crystal  symmetry  system  functional  remark  result  expt.
tetragonal Na₂CaH₂Cl₂  P4/mmm, #123  -  DFT (LDA)  -  formation energy from the elements -1.21 eV atom⁻¹  -
Al3P2As  P3m1  -  PBEsol+D3(BJ)  -  second-order elastic constant C13 47.84 GPa; second-order elastic constant C33 162.4 GPa; second-order elastic constant C44 38.00 GPa; ν_VRH 0.284; estimated Vickers hardness (empirical correlation) 6.546 GPa; polycrystalline longitudinal sound velocity 7.045 km/s  -
kesterite-type Cu₂ZnSnS₄  -  uniaxially strained by +1.6% along [001]  DFT (PBE)  -  strain energy per atom 0.776 meV/atom; tension-positive uniaxial stress 0.810 GPa  -
zinc-blende Si₀.₅Ge₀.₅  F4̄3m, #216  -  DFT (PBEsol)  -  computed energy band gap 0.46 eV  Si0.5Ge0.5 (alloy, amorphous): optical gap 1.43 eV (film, hydrogenated a-Si,Ge:H, about 50 at.% Ge, magnetron sputtered, Tauc plot)
trigonal CoAg₂Al₅  P3̄m1, #164  ε = +1.6% along [0001], all other strain components zero  MS2  -  computed energy band gap 0.00 eV  -
tetragonal ordered MgS₀.₅Se₀.₅  P4̄m2, #115  uniaxially strained by -0.8% along [001]  DFT (PBEsol)  -  ε(0) 7.0  -
rock-salt CsF  Fm3̄m, #225  biaxially strained by +2% in the (001) plane  PBEsol+D3  -  strain energy per atom 3.684 meV/atom; average in-plane stress (tensile positive) 1.060 GPa  -
orthorhombic Fe₄Ni₃  Immm, #71  biaxially strained by -1.2% in the (001) plane  MEAM (force field)  -  strain energy per atom 3.746 meV/atom; average in-plane stress (tensile positive) -4.379 GPa  -
zinc-blende ZnS  -  -  PET-OMat-S (machine-learned potential)  -  volume 20.2 Å³/atom  volume 19.84 Å³/atom (diffraction)
MoSe2  -  sheet  GFN1-xTB (tight binding)  without LO-TO splitting  highest optical phonon frequency at Γ 302 cm⁻¹  -
tetragonal CoCuAl₄  P4/mmm, #123  -  DFT (PBE)  -  average DOS within approximately ±0.2 eV of the Fermi level 0.503 states/eV per atom  -
monoclinic Cu₄O₂SeS  P2, #3  biaxially strained by -1.5% in the (001) plane  DFT (PBEsol)  -  computed energy band gap 0.00 eV  -
hexagonal HgS  P6₃mc, #186  ε_biax = +2.25% in the (0001) plane, all other strains zero  PET-MAD-S 1.6 (machine-learned potential)  -  wavenumber of the lowest-lying optical phonon at the Brillouin zone centre (negative if imaginary) 20.02 cm⁻¹  -
tetragonal Pb₂ZrSnO₆  P4mm, #99  -  SevenNet-l3i5 (machine-learned potential)  without LO-TO splitting  highest optical phonon frequency at Γ 670 cm⁻¹  -
rhombohedral LiNbO₃  R3c, #161  uniaxially strained by -1% along [11̄00]  DFT (LDA)  -  direction-averaged hole mass mh (harmonic mean) 1.832 m_0  -
trigonal Co₂NiCu₂  P3m1, #156  -  DFT (PBEsol)  -  computed energy band gap 0.00 eV  -